Simulation summary

crystal	space group	system	method	result	experiment
BiGaAl2Sb4	P-4m2	-	GGA-PBE	mass density 5.093 g/cm^3; mean nearest-neighbour distance 2.749 Å; a-axis length 4.483 Å; c 13.29 Å; avg. NN distance at the Bi site (4 neighbors) 3.068 Å	-
dolomite CaMgC2O6	R-3	-1.2% (0001) biaxial strain	GGA-PBEsol	strain energy per atom 2.210 meV atom⁻¹; ⟨σ_∥⟩ (tension positive) -2.549 GPa	-
TlIn2P3	P3m1	+1.5% uniaxial strain along [1-100]	SevenNet-l3i5 (machine-learned potential)	strain energy per atom 1.492 meV atom⁻¹; σ (uniaxial, tension positive) 1.168 GPa	-
GaB3N2P2	P3m1	-	PBE+D3(BJ)	E_f -0.3 eV/atom	-
In2Ga2SeSTe2	-	2D sheet	PBEsol+D3(BJ)	calculated bandgap 1.5 eV	-
SnCO4	I-4	-1.2% (001) biaxial strain	GGA-PBE	calculated minimum direct energy gap 3.252 eV	-
NiBNP	P-6m2	-1.2% (0001) biaxial strain	rev-vdW-DF2	DOS within ~0.2 eV of E_F 0.516 states/eV per atom; strain energy per atom 7.399 meV atom⁻¹; ⟨σ_∥⟩ (tension positive) -7.267 GPa	-
Ga7P4As2Sb	R3m	-	PET-OMAD-S+D3(BJ) (machine-learned potential)	wavenumber of the lowest-lying optical phonon at the Brillouin zone centre (negative if imaginary) 31.91 cm-1	-
CuPt-ordered In0.5Al0.5P	-	-	GGA-PBE	calculated bandgap 1.4 eV	In0.5Al0.5P (alloy, F-43m): smallest direct gap = 2.61 eV (film, 6e+17 carriers per cm³, p-type cladding layer in laser structure, photoreflectance)
AgGaSeTe	P4/mmm	-	PET-OMAD-S (machine-learned potential)	elastic stiffness c44 18.17 GPa; Poisson's ratio (Hill) 0.351	-
Si2CGe	R3m	+0.8% (0001) biaxial strain	PET-OMat-S (machine-learned potential)	average volume per atom 16 Å³/atom	-
PbBr2	P-3m1	-	LDA	average volume per atom 32 Å³/atom	PbBr2 (Pnma): volume = 30.34 Å³/atom (diffraction)